{"compound": "HfTi2O6", "space_group": "P1", "system": "neutral Li interstitial, 36-atom cell", "method": "TASK", "net spin moment of the cell [μB]": 1, "largest spin moment on one atom [μB]": 0.752}
{"compound": "ordered In0.375Al0.625P0.125As0.875", "space_group": "Pm, No. 6", "system": "Al_As (q = 0) defect (site 7 of 7), 32-atom supercell", "method": "HSE06", "calculated widest gap near the Fermi level [eV]": 0.643, "calculated gap between filled and empty levels [eV]": 0.000}
{"compound": "Fe14CoPt", "space_group": "Pm-3m", "system": "neutral Co-on-Fe antisite (site 1 of 3), 32-atom cell", "method": "r²SCAN", "mean outward shift of the defect site's first shell of neighbours [Å]": -0.017, "largest shift of a host atom [Å]": 0.018}
{"compound": "potassium dichloroiodate (KICl2)", "space_group": "C2/c, No. 15", "system": "V_I (q = 0) defect, 32-atom supercell", "method": "WC", "remark": "doubtful: the moment doesn't fit the electron count, so bands are partly filled on this k-mesh", "calculated widest gap near the Fermi level [eV]": 2.220, "calculated gap between filled and empty levels [eV]": 0.000}
{"compound": "B1 lead selenide", "system": "Ru_Pb defect, 1 of 16 replaced", "method": "DSH", "calculated gap between filled and empty levels [eV]": 0.394}
{"compound": "ZrHf2Al4C6", "space_group": "R3m, No. 160", "system": "Si_C defect (site 2 of 6), 1 of 24 replaced", "method": "optB88-vdW", "density of states within about 0.4 eV of the Fermi level [states/eV per atom]": 0.133}
{"compound": "magnesium boron nitride (Mg3BN3)", "space_group": "P4/mmm, No. 123", "system": "V_B (q = 0) defect, 56-atom supercell", "method": "PBEsol", "calculated widest gap near the Fermi level [eV]": 0.629, "calculated gap between filled and empty levels [eV]": 0.000}
{"compound": "Rh2Ir3La", "space_group": "Cmmm, No. 65", "method": "MACE-MPA-0 (machine-learned potential)", "volume [Å³ per atom]": 18.0}
{"compound": "(010)-oriented Ga6P5Sb surface", "space_group": "Cm, No. 8", "system": "5.9 Å thin film", "method": "MACE-MPA-0+D3(BJ) (machine-learned potential)", "surface energy [J/m²]": 0.99}
{"compound": "rhombohedral perovskite lanthanum gallate", "system": "Ta_La defect, 1 of 8 replaced", "method": "DD-RSH-CAM", "calculated widest gap near the Fermi level [eV]": 4.005, "calculated gap between filled and empty levels [eV]": 2.199, "net spin moment of the cell [μB]": 2, "largest spin moment on one atom [μB]": 1.433, "measured": "undoped LaGaO3 (Pnma): band gap 4.4 eV"}
{"compound": "(101)-oriented Hf3Si2 surface", "space_group": "P4/mbm, No. 127", "system": "4.8 Å thin film", "method": "r²SCAN", "work function [eV]": 3.74}
{"compound": "silver nitrate (AgNO3)", "space_group": "P21212, No. 18", "system": "Pb_Ag defect, 1 of 8 replaced", "method": "PET-OMat-S (machine-learned potential)", "substitution energy [eV]": -1.42}
{"compound": "Pt2VTa5", "space_group": "P-4m2, No. 115", "system": "Cu_Pt defect, 1 of 8 replaced", "method": "r²SCAN", "substitution energy [eV]": 2.17}
{"compound": "magnesium aluminate spinel", "space_group": "Fd-3m, No. 227", "method": "GW (G0W0@r2SCAN)", "calculated widest gap near the Fermi level [eV]": 8.138, "calculated gap between filled and empty levels [eV]": 8.138}
{"compound": "Al2CuNb", "space_group": "P4/mmm, No. 123", "system": "N_i (q = 0) defect, 32-atom simulation cell, with respect to the elemental phases", "method": "WC", "remark": "doubtful: it includes the strain energy of another functional's geometry", "formation energy [eV]": -0.37}
{"compound": "(110)-oriented ordered CoIn0.2Al0.8 surface", "space_group": "P4/mmm, No. 123", "system": "6.0 Å thin film", "method": "r²SCAN", "work function [eV]": 4.75}
{"compound": "ordered GaP0.25Sb0.75", "space_group": "R3m, No. 160", "system": "Mg_Ga defect (site 1 of 4), 1 of 16 replaced", "method": "PBEsol", "substitution energy [eV]": 0.42}
{"compound": "ordered CdSe0.25Te0.5S0.25", "space_group": "Pm, No. 6", "method": "r²SCAN", "formation energy [eV per atom]": -0.63}
{"compound": "PbGe2Se3", "space_group": "Cmcm", "method": "PBEsol", "calculated band gap [eV]": 0.00}
{"compound": "Ni2YLa2B2N3", "space_group": "I4/mmm, No. 139", "method": "r²SCAN", "lattice constant a [Å]": 3.662, "lattice constant c [Å]": 19.95, "density [g/cm³]": 6.798, "mean distance to the nearest neighbour [Å]": 2.008, "shortest distance between two atoms [Å]": 1.454}
{"compound": "Sc8Se", "space_group": "P-62m, No. 189", "system": "V_Sc (q = 0) defect (13-fold site), 27-atom host supercell, Se-rich regime", "method": "LDA", "remark": "doubtful: it includes the strain energy of another functional's geometry", "formation energy [eV]": 1.90}
{"compound": "Zn3Ni7", "space_group": "C2/m, No. 12", "method": "SevenNet-0 (machine-learned potential)", "formation energy [eV per atom]": -0.14}
{"compound": "Al2Ga2La", "space_group": "I4/mmm, No. 139", "method": "TM", "density of states within about 0.4 eV of the Fermi level [states/eV per atom]": 0.425}
{"compound": "(10-10)-oriented InAu surface", "space_group": "P63/mmc, No. 194", "system": "11.2 Å thin film", "method": "LDA", "work function [eV]": 4.12}